* hafnia (HfO$_2$), slab cut parallel to the (100) plane, about 9 Å thick, with Zr for the outermost Hf: hybrid DFT (HSE06) computed smallest valence-to-conduction band gap at the same k-point 4.471 eV
* molybdenum mononitride (MoN) (space group P6$_3$/mmc, hexagonal), (10$\bar{1}$0) surface, 9.9 Å film: PET-OMAD-S (machine-learned potential) surface energy per unit area 1.81 J/m2
* dibarium nitride (Ba$_2$N) (space group R$\bar{3}$m, rhombohedral), (11$\bar{2}$0) surface, 6.0 Å film: r2SCAN+D3(BJ)+SOC (remark: doubtful: it includes the strain energy of another functional's geometry) surface energy per unit area 0.46 J/m2
* Al2 Co1 (space group P2/m, monoclinic), (001) surface, 12.7 Å film: DFT (LDA) E$_{vac}$ − E$_F$ 4.61 eV
* Ga1 In1 N2 (space group P$\bar{4}$m2, tetragonal), neutral vacancy on the gallium sublattice (V$_\text{Ga}$), under -0.5% of biaxial strain in the (001) plane (on the ordered crystal's own axes), 32-atom cell: DFT (r2SCAN) (remark: doubtful) computed maximum gap around the Fermi energy 0.346 eV [measured: In0.5Ga0.5N (alloy, wurtzite, P63mc): band gap 1.75 eV (film, 295 K, optical absorption)]
* hcp rhenium (space group P6$_3$/mmc, hexagonal), (11$\bar{2}$0) surface, 6.9 Å film: DFT-PBEsol mean nearest-neighbor separation 2.560 Å, vertical distance between the film's topmost and bottommost nuclei 5.241 Å, separation of the closest pair of atoms 2.545 Å
* L12 MnZn3 (space group Pm-3m), (111) surface, 6.6 Å film: DFT-PBE (remark: not the ground state) E$_{vac}$ − E$_F$ 4.35 eV
* low quartz (silicon dioxide), (0001) surface, 9.1 Å film: WC E$_{vac}$ − E$_{VBM}$ 8.38 eV [measured: SiO2 (amorphous): ionisation energy 9.4 eV]
* β-silicon nitride (space group P6$_3$/m, hexagonal), neutral lithium at an interstitial site (Li$_\text{i}$), 28-atom cell: PBE+D2 (remark: doubtful) net μ$_{spin}$ per cell 0.062 μB, largest local spin magnetic moment μ$_{spin}$ 0.001 μB
* Ge4 Si1 Sn3 (space group P$\bar{4}$3m, cubic): DFT-PBE DOS near E$_F$ (about ±0.4 eV) 0.041 states/eV per atom
* Hf1 Se1 Te1 (space group P$\bar{3}$m1, trigonal): PBE+D3(BJ) cell parameter a 3.797 Å, c lattice constant 12.71 Å, ρ$_{calc}$ 8.057 g cm⁻³, mean nearest-neighbor separation 2.735 Å, mean layer spacing 6.355 Å
* Al4 As5 Ga1 (space group I$\bar{4}$, tetragonal), (100) surface, 4.5 Å film: DFT-PBEsol surface energy per unit area 1.30 J/m2
* monoclinic silver(I) carbonate, (001) surface, 4.9 Å film: HSE06@PBE E$_{vac}$ − E$_{VBM}$ 6.85 eV
* thallium(I) iodide (TlI) (space group Cmcm, orthorhombic), two-dimensional structure, 2 layers: DFT (LDA) conduction band minimum below the vacuum level 3.05 eV [measured: TlI (Cmcm): electron affinity 3 eV]
* trigonal Te (space group P3121), (0001) surface, 8.0 Å film: DFT-PBE mean nearest-neighbor separation 2.745 Å, vertical distance between the film's topmost and bottommost nuclei 5.196 Å, separation of the closest pair of atoms 2.745 Å
* As1 Br1 W1, phosphorus-on-arsenic substitution (P$_\text{As}$) in a sheet, under +2% of biaxial strain in its plane, 1 in 12: hybrid DFT (HSE06) (remark: doubtful) E$_{vac}$ − E$_{VBM}$ 6.24 eV
* O8 Sc1 Ta2 Y1 (space group P1, triclinic): MACE-MPA-0 (machine-learned potential) compression modulus 174 GPa
* As2 Ga5 Sb3 (space group R3m, rhombohedral), (11$\bar{2}$0) surface, 6.3 Å film: DFT-PBEsol surface energy per unit area 0.59 J/m2
* Al1 Cu1 H4 (space group Cmmm, orthorhombic): WC DOS near E$_F$ (about ±0.2 eV) 0.019 states/eV per atom
* Cu1 O2 Sn1 (space group P4mm, tetragonal), two-dimensional structure, 4 layers: DFT (LDA) (remark: doubtful) E$_{vac}$ − E$_F$ 5.30 eV
* Pb1 Se2 Sn1 (space group R$\bar{3}$m, rhombohedral), (11$\bar{2}$0) surface, 4.3 Å film: DFT-PBE E$_{vac}$ − E$_{VBM}$ 4.69 eV
* C3 N1 Zr4 (space group Pm$\bar{3}$m, cubic): PET-OMAD-S (machine-learned potential) compression modulus 221 GPa
* Cd4 S3 Se2 Zn1 (space group R3m, rhombohedral): hybrid DFT (HSE06) computed maximum gap around the Fermi energy 1.626 eV, computed electronic gap between occupied and empty levels 1.626 eV
* Pb4 S3 Sn1 Te2 (space group I4mm, tetragonal), (010) surface, 6.2 Å film: DFT (r2SCAN) mean nearest-neighbor separation 2.776 Å, vertical distance between the film's topmost and bottommost nuclei 3.387 Å, separation of the closest pair of atoms 2.654 Å